## AlTaO4 (space group Pnc2)
SevenNet-0 (machine-learned potential) results
V/N: 10.4 A^3/atom
expt.: AlTaO4 (C2/m): volume = 11.73 Å³/atom (diffraction)

## rhombohedral SnGaMo3Zr3 (space group R3, #146), at a pressure of 6 GPa
SevenNet-l3i5 (machine-learned potential) results
V/N: 17.8 A^3/atom

## orthorhombic LiSbO2 (space group Pmma, #51), +2% isotropic strain within the (001) plane
PET-OMAD-S+D3(BJ) (machine-learned potential) results
remark: doubtful: it relaxed to a cell whose proportions differ from the given one's by over 8%
V/N: 12.3 A^3/atom

## tetragonal SiO2 (space group I-4m2, #119)
BKS (force field) results
V/N: 21.6 A^3/atom
expt.: SiO2 (P3221): volume = 12.55 Å³/atom (diffraction)